Simulation summary

Calculations on wolframite InTaO4 in P2/c with AM05 yield a theoretical direct gap E_g^dir of 3.84 eV. With B3LYP, we obtain for tetragonal NdTe₂ in P4/nmm, tetragonal a length of lattice vector a of 4.578 angstrom and a cell length c of 9.303 angstrom. In the lab, it shows a = 4.377, c = 9.06 Å (Cu2Sb type). Calculations on orthorhombic InYBa₂Se₅ in Cmc2₁, orthorhombic with PBE0 yield a theoretical direct gap E_g^dir of 2.76 eV. Experimentally, it has a band gap of 2.31 eV (powder, diffuse reflectance). With optB88-vdW, we obtain for alpha-CoI₂ in P3̄m1, trigonal a Co spin moment of 1.24 μB. Calculations on trigonal Cd₂SrSb₂ in P3̄m1, trigonal with r2SCAN0 yield an atomic volume of 30.5 Å^3/atom. Experimentally, it has a volume of 30.04 Å³/atom (diffraction). With AM05, we obtain for spinel Cr₂NiO₄ in Fd3̄m, cubic a bulk modulus B of 193 GPa. Experimentally, Cr2NiO4 (I41/amd) has a bulk modulus of 183 GPa (powder, 300 K, synchrotron XRD in helium-loaded diamond-anvil cell). Calculations on rhombohedral PtTe in R3̄m, rhombohedral with PBE0 yield a length of lattice vector a of 3.986 angstrom and a cell length c of 20.123 angstrom. As measured, it has a = 3.958, c = 19.819 Å (295 K, powder X-ray diffraction). With r2SCAN0, we obtain for orthorhombic Mo₂BC in Cmcm, orthorhombic a shear modulus (isotropic average) of 220 GPa, a polycrystalline Young's modulus E of 551 GPa, an effective isotropic Poisson ratio of 0.250, an elastic stiffness c11 of 631 GPa, an elastic stiffness c12 of 232 GPa and an elastic stiffness c13 of 229 GPa. As measured, Mo2BC (Cmcm) has a Young's modulus of 460 GPa (orthorhombic). With DD-RSH-CAM, we obtain for forsterite (Mg₂SiO₄) (on the r2SCAN structure) a theoretical direct gap E_g^dir of 9.11 eV. In the lab, it shows a band gap of 8.7 eV (forsterite, 300 K, normal-incidence specular reflectance). Calculations on triclinic CuCsS₆ in P1̄, triclinic with r2SCAN yield a heat of formation of -0.41 eV per atom. Calculations on B2 CuY with BEEF-vdW yield a length of lattice vector a of 3.497 angstrom. In experiments on CuY (Pm-3m), a = 3.476 Å (CsCl type, 298 K). Calculations on cubic Ti₂SrBaO₆ in Fm3̄m, cubic (on the r2SCAN structure) with r2SCAN0 yield a theoretical direct gap E_g^dir of 4.32 eV. As measured, Ti2SrBaO6 (alloy, Pm-3m) has a smallest direct gap of 3.96 eV (film, optical transmittance). Calculations on cubic Dy₂O₃ with SCAN yield a length of lattice vector a of 10.552 angstrom. As measured, Dy2O3 (Ia-3) has a = 10.667 Å (cubic C-type (bixbyite)). With rVV10, we obtain for body-centered cubic Nb an elastic stiffness c33 of 241 GPa, an elastic stiffness c44 of 26.1 GPa and an elastic stiffness c66 of 26.1 GPa. When Nb (Im-3m) is measured, the C44 is 28 GPa (bcc, single crystal, ultrasonic). With vdW-DF-cx, we obtain for corundum-type V₂O₃ in R3̄c, rhombohedral a shear modulus (isotropic average) of 119 GPa, a polycrystalline Young's modulus E of 307 GPa, an effective isotropic Poisson ratio of 0.294, an elastic stiffness c11 of 359 GPa, an elastic stiffness c12 of 158 GPa and an elastic stiffness c13 of 201 GPa. As measured, it has a shear modulus of 80.18 GPa (α-Al2O3 type (trigonal), single crystal, 273 K, Hill average, ultrasonic pulse), a Poisson's ratio of 0.294 (α-Al2O3 type (trigonal), single crystal, 298 K, Hill average, ultrasonic pulse), a C11 of 256 GPa (high-temperature metallic phase, 273 K), a C12 of 71 GPa (trigonal, single crystal, 293 K, ultrasonic) and a C13 of 150 GPa (high-temperature metallic phase, 273 K). With HSE06, we obtain for monoclinic B₄C in Cm, monoclinic (on the r2SCAN structure) a theoretical direct gap E_g^dir of 4.15 eV. As measured, B4C (R-3m) has a band gap of 2.09 eV (optical measurements). Calculations on cubic ZnS with LAK yield an elastic stiffness c33 of 105 GPa, an elastic stiffness c44 of 47.2 GPa and an elastic stiffness c66 of 47.2 GPa. In experiments on ZnS (F-43m), the C44 is 46.2 GPa (cubic ZnS structure). Calculations on monoclinic TaCl₄ in C2/m, monoclinic with r2SCAN yield an atomic volume of 26.3 Å^3/atom. Measurements on TaCl4 (C2/m) find a volume of 24.57 Å³/atom (diffraction). Calculations on rock-salt SrO in Fm-3m with vdW-DF-cx yield a bulk modulus B of 93 GPa. As measured, SrO (Fm-3m) has a bulk modulus of 88 GPa (rocksalt, adiabatic). With PBE+D3, we obtain for phenacite (Be₂SiO₄) a bulk modulus B of 182 GPa. Experimentally, it has a bulk modulus of 212.8 GPa (phenacite, single crystal, 298 K, adiabatic). Calculations on monoclinic Al₄BaSe₇ in Pc, monoclinic with optB88-vdW yield a theoretical direct gap E_g^dir of 2.49 eV. With OFR2, we obtain for cubic CaF₂ in Fm3̄m, cubic a length of lattice vector a of 5.405 angstrom. Measurements on it find a = 5.45 Å. Calculations on K3Ta2AsSe11 in Cc with HSEsol yield an atomic volume of 27.6 Å^3/atom. Experiment gives it a volume of 27.78 Å³/atom (diffraction). Calculations on orthorhombic Pb₂V₃O₁₈Se₅ in Pnma, orthorhombic with PBE0 yield a theoretical direct gap E_g^dir of 4.75 eV. Calculations on tetragonal BiOI in P4/nmm with r2SCAN+rVV10 (remark: the highest polar mode's) yield a transverse optical phonon frequency at the Γ point of 448 cm-1. Calculations on tetragonal CdSiP₂ in I4̄2d, tetragonal (on the r2SCAN structure) with B3LYP yield a theoretical energy band gap of 2.58 eV. As measured, CdSiP2 (I-42d) has a band gap of 2.2 eV (chalcopyrite, 0 K). Calculations on hexagonal TiB₂ with r2SCAN+rVV10 yield a bulk modulus B of 264 GPa. When it is measured, the bulk modulus is 256 GPa (hexagonal, from single-crystal elastic constants). With rVV10, we obtain for AlTa₄C₃ MAX phase an elastic stiffness c33 of 406 GPa, an elastic stiffness c44 of 130 GPa and an elastic stiffness c66 of 154 GPa. Calculations on tetragonal InCuTe₂ in I4̄2d, tetragonal with B3LYP yield a bulk modulus B of 39 GPa. Measurements on InCuTe2 (I-42d) find a bulk modulus of 36 GPa (chalcopyrite). Calculations on TlHgCl3 in Pnma with rev-vdW-DF2 yield a length of lattice vector a of 9.099 angstrom, a lattice constant b of 4.332 angstrom and a cell length c of 14.079 angstrom. In the lab, TlHgCl3 (Pnma) shows a = 9.16, b = 4.355, c = 14.04 Å (powder X-ray diffraction, on the paper's own axes). Calculations on Heusler Ru2TiSn in Fm-3m with RPBE yield a length of lattice vector a of 6.333 angstrom. Calculations on monoclinic FeK₂Ge₃Se₈ in P2₁, monoclinic with vdW-DF-cx yield a Fe spin moment of 3.07 μB.